Computed values

crystal & symmetry & case & theory & remark & result & experimental value \\
\hline
N$_{2}$TiV$_{2}$W(100) slab & Imm2 & t$_{film}$ = 7.9 Å & r2SCAN & - & electronic DOS in a window of about ±0.2 eV centered on the Fermi energy 0.666 states/eV per atom & - \\
B$_{4}$FeTa & P6/mmm & - & r2SCAN-L & - & electronic DOS in a window of about ±0.2 eV centered on the Fermi energy 0.355 states/eV per atom & - \\
La$_{2}$O$_{3}$Y(11$\bar{2}$0) slab & P$\bar{3}$m1 & t$_{film}$ = 10.5 Å & BEEF-vdW & - & vacuum work function 3.00 eV & - \\
ClCoF & P2$_{1}$/m & - & GW (G₀W₀@r2SCAN) & - & calculated electronic band gap 4.30 eV & - \\
Ba2SiO4 & P21/m & (010) surface, 14.2 Å film & HSE06 & - & mean nearest-neighbour (NN) spacing 1.914 Å; slab thickness d between the centres of the outermost atoms 13.62 Å; separation of the closest pair of atoms 1.616 Å & - \\
CNNaS(110) slab & Pnma & t$_{film}$ = 9.6 Å & PBEsol & - & E$_{surf}$ 0.23 J/m² & - \\
V3Ir & Fm-3m & (110) surface, 8.4 Å film & GAM & - & vacuum work function 4.57 eV & - \\
ScTaO$_{4}$ (scandium tantalate) & I4$_{1}$/a & - & r2SCAN & doubtful: it includes the strain energy of another functional's geometry & formation enthalpy -3.45 eV/atom & - \\
AlF$_{5}$V & Immm & - & HSE06 & - & calculated electronic band gap 4.35 eV & - \\
ordered GaP$_{0.2}$As$_{0.6}$Sb$_{0.2}$ & Cm & Sn on the Sb site, substituted fraction x = 1/5 & r2SCAN & - & a 13.43 Å; unit-cell edge length b 4.000 Å; unit cell dimension c 9.941 Å; average nearest-neighbor distance at the 4-coordinate dopant site 2.586 Å; volume change per atom -0.044 % & - \\
CuInTe$_{2}$ (copper indium telluride) & I$\bar{4}$2d & Rh on the Cu site, substituted fraction x = 1/8 & PBEsol & doubtful & substitution energy 0.74 eV & - \\
GaAl2As3 & P63mc & (10-10) surface, 10.4 Å film & LDA & - & ionization energy 5.37 eV & - \\
FeAu2Zn & Fm-3m & - & PBEsol & - & net magnetization 0.73 μB/atom & - \\
Pb$_{3}$S$_{3}$SeSn & Cm & neutral Se-on-Sn antisite (next to 3 S and 3 Se), 48 atoms per supercell & HSE06 & - & calculated largest spacing between adjacent energy levels near the Fermi level 0.377 eV; calculated gap between the highest occupied and lowest unoccupied levels 0.000 eV & - \\
ordered In$_{0.75}$Ga$_{0.25}$Te$_{0.125}$Se$_{0.875}$ & - & neutral Ga-on-Se antisite (site 4 of 7) in a sheet, 32 atoms per supercell & r2SCAN & doubtful & net spin magnetisation per cell 0.333 Bohr magnetons; highest spin moment of any atom 0.057 Bohr magnetons & - \\
AsBiRu(010) slab & P2$_{1}$/c & t$_{film}$ = 9.7 Å & r2SCAN & - & mean nearest-neighbour (NN) spacing 2.472 Å; slab thickness d between the centres of the outermost atoms 8.509 Å; separation of the closest pair of atoms 2.340 Å & - \\
4H-ZnS & P63mc & C substituting for S (site 1 of 2), 1 in 16 & HSE06 & doubtful & net spin magnetisation per cell 2 Bohr magnetons & - \\
SnZr$_{2}$(001) slab & I4/mmm & t$_{film}$ = 14.3 Å & r2SCAN & - & vacuum work function 3.57 eV & - \\
ordered Ba$_{0.5}$Ca$_{0.5}$Au(110) slab & Fm$\bar{3}$m & t$_{film}$ = 8.0 Å & HSE06 & doubtful: it includes the strain energy of another functional's geometry & E$_{surf}$ 0.43 J/m² & - \\
Cr$_{2}$Mn$_{3}$V & P4/mmm & - & PET-OMat-S (machine-learned potential) & - & lowest optical phonon frequency at Γ (imaginary shown as negative) 80.65 cm⁻¹ & - \\
ordered Ru$_{2}$ZnSn$_{0.5}$Ge$_{0.5}$ & P4/mmm & neutral Zn-on-Ge antisite, 32-site supercell, all Δμ = 0 relative to the elemental phases & r2SCAN+SOC & doubtful: it includes the strain energy of another functional's geometry & ΔE$_{f}$ 1.06 eV & - \\
BiCdO$_{3}$ & R3 & - & LDA & - & cell volume per atom 14.2 Å³ per atom & - \\
ordered AlAs$_{0.5}$Sb$_{0.5}$ & Pmc2$_{1}$ & - & PET-MAD-S 1.6 (machine-learned potential) & - & lowest optical phonon frequency at Γ (imaginary shown as negative) 54.70 cm⁻¹ & - \\
FeB-type zirconium monogermanide(001) slab & - & t$_{film}$ = 5.4 Å & LDA & doubtful: it includes the strain energy of another functional's geometry & E$_{surf}$ 1.60 J/m² & - \\
ordered CdSiP$_{0.5}$As$_{1.5}$ & C2 & - & r2SCAN & - & bulk modulus 72 GPa & - \\
AlLiO$_{6}$Si$_{2}$ & C222 & neutral Al self-interstitial, 40-site supercell, all Δμ = 0 relative to the elemental phases & optB88-vdW & doubtful: it includes the strain energy of another functional's geometry & ΔE$_{f}$ 3.60 eV & - \\
GaTaO$_{4}$ (gallium tantalate) & Pna2$_{1}$ & (100) slab, t$_{film}$ = 8.4 Å & HSE06 & - & calculated electronic band gap 4.17 eV & bulk GaTaO4 (P2/c): band gap 4.61 eV (powder, diffuse reflectance) \\
ReTe2 & - & sheet & HSE06 & - & conduction band minimum below the vacuum level 3.55 eV & - \\
Ti4Ag3 & I4/mmm & (110) surface, 10.2 Å film & PBEsol & - & E$_{surf}$ 1.94 J/m² & - \\
Fe$_{5}$Mn$_{2}$Ni$_{7}$ & P4/mmm & - & PBEsol & - & electronic DOS in a window of about ±0.4 eV centered on the Fermi energy 1.034 states/eV per atom; spin polarization near E$_{F}$ 5.18 %; highest spin moment of any atom 2.554 Bohr magnetons & - \\
N$_{2}$STe$_{2}$Y$_{4}$ & C2/m & - & WC & - & cell volume per atom 23.3 Å³ per atom & - \\
TiSi$_{2}$ (titanium disilicide) & P3$_{2}$12 & Nb on the Ti site, substituted fraction x = 1/9 & r2SCAN & - & electronic DOS in a window of about ±0.4 eV centered on the Fermi energy 0.360 states/eV per atom & - \\